When Ga2InAlO6 in P-3m1 is calculated with DFT (PBEsol), the harmonic mean of the directional hole effective masses is 1.626 m₀. We ran PET-OMAD-S (machine-learned potential) on Al5Sb4Bi in I-4m2 and found that its elastic stiffness coefficient c44 is 36.38 GPa. We ran DFT (PBE) on cubic Rb2SiF6 in Fm-3m (+0.5% uniaxial strain along [001]) and found that its strain-induced change in total energy is 0.003 meV atom⁻¹ and its uniaxial stress (tension positive) is 0.099 GPa. When cubic perovskite CsCdF3 in Pm-3m is calculated with DFT-LDA (remark: doubtful), the harmonic mean of the directional hole effective masses is 0.894 m₀. When a 2D sheet of VSe2 is calculated with vdW-DF (remark: doubtful), the density of states within about 0.2 eV of the Fermi energy is 0.548 states/eV per atom and the largest local spin magnetic moment μ_spin is 1.307 Bohr magnetons. We ran DFT (PBEsol) on AlAgRe2 in P4/mmm and found that its cell volume per atom is 14.7 Å3/atom. We ran DFT (PBE) on hexagonal La2O3 in P-3m1 (+1.5% biaxial strain in the (10-10) plane) (remark: doubtful) and found that its harmonic mean of the directional hole effective masses is 1.508 m₀. When Al6CoIr5 in Cmmm is calculated with r2SCAN meta-GGA, the density of states within about 0.4 eV of the Fermi energy is 0.184 states/eV per atom, the spin polarization near E_F is 38.55 % and the largest local spin magnetic moment μ_spin is 1.115 Bohr magnetons. We ran DFT-LDA on MgBe3O4 in Pm and found that its cell volume per atom is 7.9 Å3/atom. When a sheet of O3I is calculated with HSE06@PBE, the calculated E_g^dir is 3.424 eV. We ran r²SCAN+rVV10 on ordered GaSe0.625S0.375 in Cm and found that its harmonic mean of the directional hole effective masses is 0.380 m₀. We ran CHGNet 0.3.0 (machine-learned potential) on rutile MgF2 (under biaxial strain of +0.8% in the (001) plane) and found that its strain-induced change in total energy is 0.610 meV atom⁻¹ and its average in-plane stress (tensile positive) is 1.118 GPa. When Mo4SSeTe6 in Pm (+1% uniaxial deformation along [010]) is calculated with r²SCAN+D3(BJ), the calculated E_g^dir is 0.690 eV. We ran r2SCAN meta-GGA on Au3CsSe2 in P-3m1 and found that its cell volume per atom is 31.5 Å3/atom. In the lab, it shows a volume of 29.64 Å³/atom (diffraction). We ran PET-OMat-S (machine-learned potential) on FePd in R-3m and found that its elastic stiffness coefficient c44 is 60.84 GPa, its Poisson's ratio ν_H in the Hill approximation is 0.326, its longitudinal wave speed c_L in a polycrystal is 4.997 km/s, its transverse sound velocity v_t of the polycrystalline aggregate is 2.537 km/s and its Θ_D (elastic) is 352.3 K. When Ni5Gd in P6/mmm is calculated with r²SCAN+rVV10, the density of states within about 0.2 eV of the Fermi energy is 0.727 states/eV per atom and the spin polarization near E_F is -46.99 %. When Zn2Na2O3 in P21/c (under biaxial strain of -3.6% in the (100) plane) is calculated with mBJ, the harmonic mean of the directional hole effective masses is 1.293 m₀. When AlGaInSb3 in P3m1 is calculated with PET-MAD-S 1.6 (machine-learned potential), the elastic stiffness coefficient c44 is 21.79 GPa, the Poisson's ratio ν_H in the Hill approximation is 0.277, the Vickers hardness (empirical model) is 3.659 GPa, the longitudinal wave speed c_L in a polycrystal is 3.913 km/s, the transverse sound velocity v_t of the polycrystalline aggregate is 2.172 km/s and the Θ_D (elastic) is 229.1 K. We ran r2SCAN meta-GGA on alpha-Sn in Fd-3m (-0.75% biaxial strain in the (001) plane) and found that its calculated density is 5.611 g cm⁻³, its average nearest-neighbor distance ⟨d_NN⟩ is 2.837 Å, its shortest Sn–neighbor distance in the first coordination shell is 2.837 Å, its longest Sn–X distance (X = first-shell neighbor) is 2.837 Å and its relative change in the (001) interplanar spacing is 0.709 %. In experiments on unstrained Sn (α (gray), Fd-3m), the density is 5.77 g/cm³ (293 K). When CdPbTe2 in I4/mcm is calculated with DFT (PBE), the cell volume per atom is 30.8 Å3/atom. We ran PBE+D3(BJ) on VSSe in P63mc (lattice parameters set to MoSSe values) and found that its net spin moment is 0.27 μ_B/atom. When Cu2CdMgO4 in Pm (applied [010]–[100] shear of +2.4%) is calculated with r2SCAN meta-GGA, the density of states within about 0.2 eV of the Fermi energy is 0.316 states/eV per atom, the spin polarization near E_F is -99.81 % and the largest local spin magnetic moment μ_spin is 0.682 Bohr magnetons. We ran PW91 on PbTe in P63/mmc and found that its cell volume per atom is 43.4 Å3/atom. Experimentally, PbTe (Fm-3m) has a volume of 29.18 Å³/atom (diffraction). We ran DFT (PBEsol) on ZnNiO2 in R-3m (on the lattice of CdNiO2) and found that its largest local spin magnetic moment μ_spin is 1.531 Bohr magnetons.